First-principles data

Formula; Symmetry; System; Theory; Remark; Result; measured
ZnPd2Cu; Fm-3m; -; r²SCAN+rVV10; -; "electronic DOS in a window of about ±0.2 eV centered on the Fermi energy 0.161 states/eV per atom; average Fermi velocity 10.23 10⁵ m/s"; -
Ba6Bi3IBr2; C2/m; -; SevenNet-l3i5 (machine-learned potential); -; cell volume per atom 44.2 Å³/atom; -
LuTaN2O; Pmc2_1; -; DFT (PBEsol); -; "lowest Γ-point phonon frequency excluding acoustic modes (imaginary reported as negative) 73.24 cm⁻¹; average electronic part of the relative permittivity 8.783; long-wavelength refractive index n∞ averaged over polarisation directions 2.963"; -
Y2OH4; R-3m; -; HSEsol; -; lowest Γ-point phonon frequency excluding acoustic modes (imaginary reported as negative) 120.7 cm⁻¹; -
AlGe2Sb; I-42d; -; HSE06 hybrid DFT; -; cell volume per atom 26.5 Å³/atom; -
Pb3O4; Pbam; -; r2SCAN meta-GGA; without LO-TO splitting; highest optical phonon frequency at Γ 516 cm⁻¹; Pb3O4 (minium, P42/mbc): highest zone-centre phonon = 548 cm⁻¹ (powder, 295 K, micro-Raman)
Pt4Rh6LiAu; I4/mmm; -; HSE12s; -; cell volume per atom 14.2 Å³/atom; -
MgSrAu2Zn2; P-3m1; -; revTPSS; -; cell volume per atom 20.5 Å³/atom; -
Ti2W3; R-3m; +1% biaxial strain in the (0001) plane; EAM (force field); -; cell volume per atom 17.0 Å³/atom; -
Nb3P2; P4/mbm; -; MACE-MPA-0 (machine-learned potential); -; cell volume per atom 15.0 Å³/atom; -
IrCo7; Fm-3m; -; r²SCAN+rVV10; -; ΔHf -0.01 eV per atom; -
Ag2PbSiTe4; I-42m; -; HSE06 hybrid DFT; -; "calculated smallest direct gap 1.585 eV; direction-averaged hole mass mh (harmonic mean) 0.325 m0"; -
SrPtSe6; P-1; -; HSE06 hybrid DFT; -; calculated smallest direct gap 1.459 eV; -
NaZr2SbTe2; R-3m; -; BEEF-vdW; -; cell volume per atom 27.7 Å³/atom; -
AuCu2AsTe4; I-42m; -; r2SCAN meta-GGA; -; electronic DOS in a window of about ±0.2 eV centered on the Fermi energy 0.283 states/eV per atom; -
BaTa2O6; P-31m; -; DFT-LDA; -; "average electronic part of the relative permittivity 4.022; long-wavelength refractive index n∞ averaged over polarisation directions 2.006; extraordinary minus ordinary refractive index -0.273"; -
Nb4Mo3Pt; Pmmm; +4.5% biaxial strain in the (001) plane, other dimensions held; HSE06 hybrid DFT; -; lowest Γ-point phonon frequency excluding acoustic modes (imaginary reported as negative) 49.03 cm⁻¹; -
ScPt6Zn; P4/mmm; -; PET-OMat-S (machine-learned potential); -; "C44 97.87 GPa; Hill-averaged Poisson ratio 0.343; longitudinal wave velocity of the polycrystalline aggregate 4.142 km/s; isotropic aggregate VS 2.024 km/s; Debye temperature ΘD from the average sound velocity 270.9 K"; -
RhZn2Ga; P4/mmm; -; PET-MAD-S 1.6 (machine-learned potential); -; B0 129 GPa; -
ordered LiNaSe0.5Te0.5; P4mm; -; DFT (PBEsol); -; electron effective mass 0.22 m0; -
ScRuPtSn; I-4m2; -; r²SCAN+rVV10; -; ΔHf -0.79 eV per atom; -
ordered Ba0.5Ca0.5InAlTe4; P422; -2% biaxial strain in the (001) plane; DFT (PBEsol); doubtful; "average electronic part of the relative permittivity 9.834; long-wavelength refractive index n∞ averaged over polarisation directions 3.136"; -
SrIrZn2; R3m; -4.5% biaxial strain in the (0001) plane, other dimensions held; r2SCAN meta-GGA; -; lowest Γ-point phonon frequency excluding acoustic modes (imaginary reported as negative) 45.62 cm⁻¹; -
PdPt3Ni4Ge2Si2; I4mm; -; r2SCAN meta-GGA; -; "volumetric mass density 11.92 g/cm³; mean nearest-neighbour distance 2.342 Å; cell length a 5.075 Å; c-axis lattice parameter 12.20 Å; average distance between Pt and its 13 nearest neighbours 2.817 Å; average distance between Pd and its 13 nearest neighbours 2.784 Å"; -
Ti3Mn3IrRh2Sn3; Imm2; -; HSE06 hybrid DFT; -; ΔHf -0.29 eV per atom; -
AcCuTeO6; P312; -; SevenNet-l3i5+D3(BJ) (machine-learned potential); -; lowest Γ-point phonon frequency excluding acoustic modes (imaginary reported as negative) 92.74 cm⁻¹; -
ordered Ta0.5Nb0.5Mo3; P4/mmm; +2% biaxial strain in the (100) plane; r2SCAN meta-GGA; -; "c-axis lattice parameter 6.499 Å; volumetric mass density 10.71 g/cm³; mean nearest-neighbour distance 2.740 Å; min. Nb–1NN distance 2.743 Å; maximum first-shell bond length around niobium 2.807 Å; lattice strain perpendicular to the (100) planes -1.850 %"; -
SrRhO6I; P312; -; BLYP; -; Debye temperature ΘD from the average sound velocity 376.3 K; -
HfMo5Ge2; P-4m2; -; r2SCAN meta-GGA; -; room-temperature resistivity 29.7 uOhm cm; -
Mg2PH; R-3m; -; TM; -; ΔHf -0.41 eV per atom; -
Ni3S; Cmcm; +4.5% biaxial strain in the (001) plane, other dimensions held; r2SCAN meta-GGA; -; "mean nearest-neighbour distance 2.203 Å; min. Ni–1NN distance 2.160 Å; maximum first-shell bond length around nickel 2.253 Å"; -
VMnGa2; F-43m; -; HISS; -; calculated energy gap 0.00 eV; -